formula	space group	case	method	remark	result	lab value
Pb3Hf2TiO9	Pm	-	LDA+U	-	calculated smallest direct gap 2.482 eV	-
2H-WSe₂	-	-	GW (G0W0 from PBE)	-	calculated smallest direct gap 1.988 eV	smallest direct gap = 1.69 eV (0 K, reflectance of the A exciton)
Sn₃Pb₉Si₄	P3m1, #156	-	GGA-PBEsol	-	calculated band gap 0.00 eV	-
GaAlP2	P3m1	-	GGA-PBEsol	-	lattice constant a 3.847 Å; lattice constant c 6.334 Å; density 3.245 g/cm³; mean distance to the nearest neighbour 2.360 Å	-
Cd₅Se₂Te₃	I4̄m2, #119	at 2 gigapascals	GGA-PBE	-	lattice constant a 4.508 Å; lattice constant c 31.54 Å; density 5.714 g/cm³; mean distance to the nearest neighbour 2.739 Å; shortest distance from Cd to its first shell of neighbours 2.670 Å; longest distance from Cd to its first shell of neighbours 2.808 Å	-
GeSi₃O₈	Cmmm, #65	-	r2SCAN meta-GGA	-	calculated smallest direct gap 4.344 eV	-
MnFeCoNi9	Amm2	-	PET-OMat-S (machine-learned potential)	without LO-TO splitting	highest zone-center phonon frequency 284 cm-1	-
LaScAl₂O₆	Imm2, #44	+0.5% strain applied along the [001] axis	WC	-	calculated band gap 3.64 eV	-